{"formula": "SnSi2Ge3", "sg": "Imm2, #44", "case": "(0 1 0) facet, 18.2 Å film, hydrogen-capped", "xc": "GGA-PBEsol", "E_surf with the bulk solid and H2 molecules as reference states [J/m^2]": 0.274}
{"formula": "AlMn2B2 MAB phase", "case": "(1 0 0) facet, 7.2 Å film", "experiment": "bulk AlMn2B2 (Cmmm): band gap = 0 eV (metallic, no gap)", "xc": "GGA-PBE", "theoretical VBM–CBM gap [eV]": 0.00}
{"formula": "ScAlN2 (scandium aluminum nitride)", "sg": "P4/mmm, #123", "xc": "GGA-PBE", "V/N [Å^3/atom]": 10.2}
{"formula": "Nb5Se2S2", "sg": "C2/m", "case": "(001) surface, 13.8 Å film", "xc": "GGA-PBEsol", "E_surf [J/m^2]": 0.90}